[DFT-r2SCAN] Sc2O [I41/amd]: bulk resistivity at room temperature = 53.2 micro-ohm cm
[DFT-r2SCAN] ThRh₂B₂C [I4/mmm, #139]: bulk resistivity at room temperature = 13.3 micro-ohm cm
[DFT-r2SCAN] YScSb₂ [R3̄m, #166]: bulk resistivity at room temperature = 19.6 micro-ohm cm
[DFT-PBEsol] cubic Laves phase ThOs₂: bulk resistivity at room temperature = 93.5 micro-ohm cm
[DFT-r2SCAN] LaIrSb2 [P4/nmm]: bulk resistivity at room temperature = 35.4 micro-ohm cm
[DFT-PBEsol] Ti₂InC MAX phase: bulk resistivity at room temperature = 11.4 micro-ohm cm [expt.: resistivity 20 μΩ cm (polycrystal, 295 K)]
[DFT-r2SCAN] Li₂LaCu₂Si₂ [R3̄m, #166]: bulk resistivity at room temperature = 16.6 micro-ohm cm
[DFT-PBEsol] HfZrZnN [Cmcm, #63]: bulk resistivity at room temperature = 57.2 micro-ohm cm